Computed values

Formula & Symmetry & Case & experiment & Theory & Remark & Volume per atom [Å³ per atom] \\
\hline
NaCl-type SrS & - & - & volume = 27.14 Å³/atom (diffraction) & PBE & - & 28.0 \\
InBGe & P63/mmc & - & - & PET-OMat-S (machine-learned potential) & - & 19.3 \\
Co-Ni-Cu compound Co3Ni4Cu3 & P3m1 & (0001) in-plane biaxial strain of +2% & - & r²SCAN & - & 11.1 \\
indium nitride (InN) & - & - & volume = 15.39 Å³/atom (diffraction) & PBEsol & - & 15.5 \\
Na2CuCl3 & P-3m1 & at 3 GPa & - & PBEsol & - & 18.2 \\
titanium nitride (TiN) & - & -1.5% strain applied along the [001] axis & unstrained TiN (Fm-3m): volume = 9.51 Å³/atom (diffraction) & PBE & - & 9.5 \\
hafnium nitride (HfN) & P63/mmc & optimized at 5 GPa from an initial P63/mmc cell & HfN (Fm-3m) at ambient pressure: volume = 11.53 Å³/atom (diffraction) & PBEsol & - & 11.1 \\
ordered PbGe0.5Si2.5 & Cmm2 & +0.8% strain applied along the [001] axis & - & PBE & - & 25.5 \\
orthorhombic TiNiSi & Pnma & -1.5% biaxial strain in the (001) plane & unstrained TiNiSi (Pnma): volume = 13.19 Å³/atom (diffraction) & PBEsol & - & 12.6 \\
Pd-In-Sn compound Pd3In3Sn2 & R3m & - & - & PET-OMat-S (machine-learned potential) & - & 22.4 \\
MgCdS2 & R-3m & at 8 GPa & - & r²SCAN+D3(BJ) & - & 17.2 \\
cadmium mercury sulfide (Cd2HgS3) & P3m1 & (0001) in-plane biaxial strain of +2% & - & LDA & - & 25.0 \\
Cu3NbSe2S2 & Cmm2 & (001) in-plane biaxial strain of +1% & - & PBE & - & 22.7 \\
PtS2 & P-3m1 & - & volume = 18.26 Å³/atom (diffraction) & r²SCAN+D3(BJ)-ATM & doubtful: it relaxed to a cell whose proportions differ from the given one's by over 8% & 19.0 \\
zirconium chloride (ZrCl4) & P2/c & at p = 2 GPa & ZrCl4 (P2/c) at ambient pressure: volume = 27.82 Å³/atom (diffraction) & PBE+D3(BJ) & - & 24.6 \\
Ag-Ni-Sn compound AgNi2Sn & Pmm2 & - & - & PBEsol & - & 14.3 \\